{"formula": "orthorhombic HfTi2Cr3Ge3", "sg": "Amm2", "xc": "r2SCAN meta-GGA", "crystallographic density Dx [g/cc]": 7.67, "E_hull (compound itself excluded from the hull) [meV atom⁻¹]": 36, "cohesive energy [eV per atom]": 4.65, "electronic density of states at the Fermi level N(EF) [per eV per atom]": 0.42}
{"formula": "hexagonal BaZnGe", "sg": "P-6m2", "measured": "BaZnGe (P63/mmc): volume = 27.68 Å³/atom (diffraction)", "xc": "r2SCAN meta-GGA", "volume [Å3/atom]": 27}
{"formula": "orthorhombic Li2CoS2", "sg": "I212121", "xc": "r2SCAN meta-GGA", "volume [Å3/atom]": 17}
{"formula": "triclinic Ag17Te2", "sg": "P-1", "case": "without spin polarization", "xc": "r2SCAN+rVV10", "volume [Å3/atom]": 19}